DFT results

r²SCAN gives the (001) surface of Na3Au5S4 in Ccc2 a surface energy of 0.42 J/m².

HSE predicts that kyanite (Al2SiO5) has a calculated band gap of 7.70 eV. Measurements on it find a band gap of 9.4 eV (kyanite, 300 K, normal-incidence specular reflectance).

isotropic Eliashberg theory in PBEsol predicts that trigonal BaSi2 in P-3m1 has a superconducting temperature by isotropic Eliashberg theory of 0.4 K. In experiments on it, the superconducting temperature is 6.8 K (at the onset, from the electrical resistivity).

r²SCAN gives rhombohedral HfMnNi4Ga2 in #166 a net moment of 0.56 μB per atom.

AMSET without the carriers' screening of phonons (r2SCAN's bands fitted to HSE06's, with spin-orbit coupling) gives monoclinic Ba3GaN3 in #14 (temperature: 900, bands: hse06, carriers: electrons, doping: 19) a mobility of electrons at 900 K by AMSET of 1 cm²/(V s), a mobility of electrons at 900 K by AMSET along the second-best axis of 1 cm²/(V s), a share of polar phonons in the pure crystal's scattering of electrons at 900 K of 95 %, a rate at which polar phonons scatter electrons in the pure crystal at 900 K of 661.6 per ps, a mobility with 10¹⁹ electrons per cm³ at 900 K by AMSET of 1 cm²/(V s) and a conductivity with 10¹⁹ electrons per cm³ at 900 K by AMSET of 2 S/cm.

r²SCAN gives YMo(BO3)2 in R-3 an energy of formation of -2.75 eV per atom.

Boltzmann equation in the hybrid HSE06 predicts that tetragonal SrCuSF in #129 has a share of the lattice thermal conductivity that is tunnelling between modes at 300 K by the Boltzmann equation in HSE06 of 11.72 %, a ratio of the best direction's lattice thermal conductivity to the worst's at 300 K by the Boltzmann equation in HSE06 of 1.79, a lattice thermal conductivity in its worst direction at 300 K by the Boltzmann equation in HSE06 of 1.38 W/(m K), a mean width of the phonons, as a share of their frequency, at 300 K by the Boltzmann equation in HSE06 of 7.90 % and a mean lattice thermal conductivity in HSE06 at 300 K of 2.1 W/(m K).

r²SCAN gives cubic V3Cr3Al2 in #230 an energy of formation of -0.08 eV per atom.

a Pourbaix diagram (r2SCAN, with tabulated energies of ions and oxides) predicts that LiPd2Al4 in R-3m (pH: 7) has a driving force to decompose in water at pH 7 and 1.23 V of 4.92 eV per atom, a share of its atoms other than O and H that dissolve or leave as gas at pH 7 and 1.23 V of 14 % and a volume of the solids with oxygen that it turns into at pH 7 and 1.23 V, over its own of 2.2.

r2SCAN+U predicts that triclinic MgCrP2O7 in #2 (remark: the crystal is unstable) has an energy given off in reacting with ice of 0.49 eV per molecule.

r²SCAN gives tetragonal MgSc2TiN4 in #123 (remark: the magnetic order is undecided) a largest atomic moment of 0.06 μB, a magnetisation of 0.01 T and a size of the spin polarisation at Fermi level of 48 %.

Boltzmann equation in r2SCAN predicts that BaCu2O4 in Fmmm (temperature: 300) has a mean lattice thermal conductivity at 300 K by the Boltzmann equation in r2SCAN of 14.07 W/(m K), a lattice thermal conductivity in r2SCAN at 300 K in the worst direction of 4.05 W/(m K), a ratio of the lattice thermal conductivity in r2SCAN at 300 K in the best direction to that in the worst of 7.9, a mean width of the phonons, as a share of their frequency, in r2SCAN at 300 K of 1.4 % and a share of the lattice thermal conductivity that is tunnelling between modes at 300 K by the Boltzmann equation in r2SCAN of 2.51 %.